Calculated properties

Compound  Symmetry  Case  experiment  Theory  Remark  Computed minimum direct band gap [eV]
orthorhombic LaZrNO₂  Pmma  -  LaZrNO2 (Pnma): band gap 2.8 eV  DFT-PBE  -  1.418
α-ZrNI  Pmmn  -  -  PBE+D3(BJ)  -  1.255
rhombohedral Ga₃AlP₃As  R3m  -  -  GW (G₀W₀@PBE)  -  2.294
Ca6GaN5  P63/mcm  on the lattice of Sr6GaN5  -  DFT-HSE06  -  1.773
WAsBr  -  two-dimensional crystal, strained +0.5% along both in-plane axes  -  SCAN  -  1.082
SiGe  P3m1  at 4 GPa  -  GW (G₀W₀@PBE)  -  1.264
tetragonal SrHfO₃  I4/mcm  -  SrHfO3 (Pnma): band gap 6.1 eV (film, spectroscopic ellipsometry)  HSE06@PBE  -  5.939
monoclinic Al₂PAs  Cm  lattice fixed to that of Ga₂PAs  -  vdW-DF  -  2.023
hexagonal CaHI  P6₃/mmc  -  -  GW (G₀W₀@PBE)  -  5.085
coesite (SiO₂)  -  biaxial ε∥ = +1.5%, (001) plane  unstrained SiO2 (P42/mnm): optical gap 8.75 eV (single crystal, 290 K, optical absorption threshold)  HSE06@PBE  -  7.707
monoclinic CaCH₂S₃Cl  C2/m  -  -  HSE06@PBE  -  1.283
trigonal Ba₃SrNb₂O₉  P3̄m1  [0001] axis strained uniaxially by +2%  -  AM05  -  3.074
rhombohedral KNbO₃  -  [0001] axis strained uniaxially by -2%  -  DFT-PBE  -  3.253
double perovskite Sr₂ZnWO₆  P2₁/c  biaxial ε∥ = -1%, (001) plane  -  HSE06@PBE  -  5.066
h-BN  -  -  BN (hexagonal layered, P63/mmc): smallest direct gap 6.36 eV (film, 300 K, photocurrent excitation spectroscopy)  HSE06@PBE  -  4.817
rhombohedral YAlO₃  R3̄c  biaxial ε∥ = +2%, (0001) plane  -  DFT-PBE  -  4.732
tetragonal AgBiO₂  P4mm  -  -  DFT (LDA)  doubtful: the gap is so narrow that the bands may be crossed or inverted  0.439
orthorhombic Na₂CsS₃  Amm2  -  -  HSE06@PBE  -  2.697
AlB7N8  Imm2  at 1.5 GPa  -  PBE+D3(BJ)  -  2.577
Pb2ZrHfO6  Pmm2  -  -  HSE06@PBE  -  3.698
trigonal CdHgBe₂S₄  P3m1  -  -  HSE06+D3(BJ)  -  2.166
HfZrO4  I-4m2  -  -  HSE06@PBE  -  6.209
Ge2SiN4  P21/m  -1.5% biaxial strain in the (001) plane  -  DFT-PBE  -  2.828
tetragonal Ca₂AlTaO₆  P4/mmm  -  -  HSE06@PBE  -  4.149
trigonal InGa₃Al₂N₆  P3m1  biaxial ε∥ = -0.75%, (0001) plane  -  DFT-PBE  -  1.047
trigonal Bi₂TeSe  P3m1  -  -  rVV10  doubtful: the gap is so narrow that the bands may be crossed or inverted  0.057
orthorhombic BaBiO₂Cl  Cmcm  -  band gap 3.71 eV (powder, UV-vis diffuse reflectance)  DFT (LDA)  -  3.295
monoclinic HfTiO₄  Pc  -  -  HSEsol  -  4.967
rhombohedral Mg₂CdZn₃O₆  R3  +2.4% strain along the [0001] axis, no transverse cell relaxation  -  TPSS  -  1.248
rhombohedral Al₂SeS  R3m  -  -  GW (G₀W₀@PBE)  -  3.574
trigonal Cu₂GaAlO₄  P3̄m1  biaxial ε∥ = -2%, (0001) plane  -  DFT-PBEsol  -  2.183
InGaS2  -  sheet, -1.5% biaxial strain in its plane  -  PBEsol+SOC  -  2.237